Nb₂O₅ in #2, substitutional Ni impurity at the Nb site (Ni_Nb), 1 in 8 by HISS (remark: doubtful) => calculated largest spacing between adjacent energy levels near the Fermi level 1.494 eV [lab value: undoped Nb2O5 (phase not stated): band gap 3.4 eV (approximate)]
A15 AuTa₃, substitutional Hf impurity at the Ta site (Hf_Ta), 1 in 24 by r²SCAN+SOC => energy of substitution -0.34 eV
ordered Mg₀.₅Zn₀.₅S in #8 by HSE06 => volume per atom 21.3 Å³/atom
Bi₂MgF₁₂ in #2 by PET-MAD-S 1.6+D3(BJ) (machine-learned potential) => volume per atom 13.5 Å³/atom
Y3Ru2In in P4/mmm by r²SCAN => average DOS within approximately ±0.4 eV of the Fermi level 0.490 states/eV per atom
In3P2As in P63mc, (10-10) surface, 3.6 Å film by PET-OMat-S (machine-learned potential) => surface formation energy 0.39 J/m^2
YS₂ in #12 by HSE06 => calculated minimum direct band gap 3.150 eV
ZnCaSrAs₂ in #36, (100) face, 8.5 Å film by vdW-DF3-opt2 => VBM depth below vacuum 4.01 eV
CuCoLa₂C in #123, substitutional Pt impurity at the Cu site (Pt_Cu), 1 in 6 by r²SCAN+SOC => average DOS within approximately ±0.4 eV of the Fermi level 0.541 states/eV per atom
TiCeGe in #139, (100) face, 6.0 Å film by PBEsol => calculated electronic band gap 0.00 eV [lab value: bulk TiCeGe (P4/nmm): band gap 0 eV (a metal, no gap)]
Sn₂RbKO₃ in #166 by r²SCAN0 => calculated electronic band gap 2.57 eV
trigonal ZrLi₂F₆, (101̄0) face, 12.9 Å film by HSE06 => CBM depth below vacuum 1.37 eV
Cu₂NiSr in #166 by PET-OMat-S (machine-learned potential) => volume per atom 19.5 Å³/atom
InCuS₂, (010) surface slab, about 8 Å thick (on the ordered crystal's own axes), with Se for the outermost S by HSE06 => calculated electronic band gap 1.85 eV
BiSnAu in #216, neutral Au-on-Sn antisite (Au_Sn), 24-atom cell by r²SCAN => average DOS within approximately ±0.4 eV of the Fermi level 0.451 states/eV per atom
BaMgF4 in Cmc21, (010) surface, 7.3 Å film by HSE12 => VBM depth below vacuum 10.09 eV
Cr₂ScRbO₈ in #12, neutral interstitial Li atom (Liᵢ), 36-atom cell by SCAN+rVV10 => total spin moment m_s of the cell 1 μ_B, maximum site-projected spin moment 0.913 μ_B
RhPoAt in C2/m, sheet, 2 layers by TASK => CBM depth below vacuum 3.64 eV
glaserite-type Rb₁.₅Na₀.₅RuO₄, substitutional Cl impurity at the O site (Cl_O) (2-fold site), 1 in 24 by r²SCAN => total spin moment m_s of the cell 13 μ_B, maximum site-projected spin moment 1.737 μ_B
Hg₂Yb in #191, (112̄0) face, 9.7 Å film by PET-OMat-S (machine-learned potential) => surface formation energy 0.78 J/m^2
Ca6Sn2NF in I4/mmm, Sb substituting for Sn, 1 in 6 by HSE06 => energy of substitution -0.13 eV
Al₅GaSb₆ in #25, neutral Sb vacancy (V_Sb) (site 4 of 4), 48-atom cell, from the pure elements by r²SCAN+D3(BJ) (remark: doubtful) => defect formation enthalpy ΔH_f 3.82 eV
Sc6Sn2O in P-3m1, neutral Sn-on-Sc antisite, 27-atom cell, from the pure elements by HSE06 (remark: doubtful: it includes the strain energy of another functional's geometry) => defect formation enthalpy ΔH_f 0.57 eV
Ga₄Co₅Mg in #123, (110) face, 8.1 Å film by PBEsol => average DOS within approximately ±0.2 eV of the Fermi level 1.062 states/eV per atom, spin polarization near the Fermi level -49.15 %, maximum site-projected spin moment 0.785 μ_B
PdRb₂SSe in #44, (100) face, 3.7 Å film by r²SCAN+rVV10 => surface formation energy 0.67 J/m^2
VBaAs₂O₈ in #12 by r²SCAN => net magnetization 0.08 μ_B/atom
AlWO₄ in #12 by r²SCAN => unit-cell parameter a 9.110 angstrom, lattice constant b 5.723 angstrom, lattice constant c 4.559 angstrom [lab value: a = 9.069, b = 5.705, c = 4.541 Å (X-ray diffraction, on the paper's own axes)]
CoRhCaP₂ in #119, (100) face, 3.9 Å film by HSE06 (remark: doubtful) => work function φ 3.88 eV
Co₇Cr in #225, substitutional Mn impurity at the Cr site (Mn_Cr), 1 in 4 by r²SCAN+rVV10 => energy of substitution -1.20 eV
Pb8S3Se4Te in P4/mmm, Cl substituting for Se (site 2 of 2), 1 in 8 by MS1 (remark: doubtful) => total spin moment m_s of the cell 0.126 μ_B, maximum site-projected spin moment 0.018 μ_B
AgRuF₆ in #163 by HSE06 => calculated electronic gap between occupied and empty levels 2.735 eV, maximum site-projected spin moment 1.895 μ_B
Zn₂Ni₅As in #139, (100) face, 5.4 Å film by PBEsol => surface formation energy 1.88 J/m^2